Calculated properties

Compound  Symmetry  Case  experimental value  Theory  Result
monoclinic N5Sc4Ta  C2/m  -  -  r2SCAN+rVV10  calculated band-gap energy 0.00 eV
palmierite-type barium orthovanadate  -  -  -  r2SCAN+U  shear modulus 35 GPa; Young's modulus 92 GPa
hexagonal GeNSc2  P63/mmc  neutral Vac(N) defect, μ_N at the N-rich limit  -  r2SCAN meta-GGA  defect formation energy 5.12 eV
monoclinic CrLi3O6V2  C2/m  -  -  r2SCAN+U  bulk modulus K 132 GPa
cubic MoTa(211) surface  Pm-3m  -  -  r2SCAN+rVV10  electron work function 4.07 eV
CrB-type AlHf  -  -  -  DFT (PBEsol)  bulk modulus K 123 GPa
orthorhombic GaSb3SnZn  C2221  -  -  r2SCAN+rVV10, with faces that a learned potential relaxed and DFT didn't  formation energy of a 5 nm nanoparticle from MLIP-relaxed slabs (no DFT relaxation) 0.047 eV/atom
ZrCuSiAs-type LaZnAsO  P4/nmm  -  band gap = 1.5 eV (tetragonal ZrCuSiAs-type, quoted from earlier work)  HSE06 hybrid DFT  calculated minimum direct energy gap 1.32 eV; calculated band-gap energy (incl. SOC) 1.20 eV